DFT results

- beta-Sn (space group I41/amd): MACE-MPA-0 (machine-learned potential) volume per atom 28.4 Å3/atom [expt.: volume = 27.05 Å³/atom (diffraction)]
- hexagonal Y₂O₃ (space group P3̄m1, #164), shear strain of +1.5% between the [112̄0] and [0001] directions: HSE06@PBE calculated minimum direct band gap 6.356 eV [expt.: unstrained Y2O3 (cubic, Ia-3): band gap = 5.6 eV]
- WSnGe₂O₈ (space group P2/m, #10): SevenNet-0 (machine-learned potential) Hill-averaged shear modulus GH 81.29 GPa, isotropic Young's modulus in the Voigt–Reuss–Hill (VRH) scheme 215.4 GPa
- ScInGaN₃ (space group Imm2, #44), (001) plane strained biaxially by +2.4%: PBEsol volume per atom 13.8 Å3/atom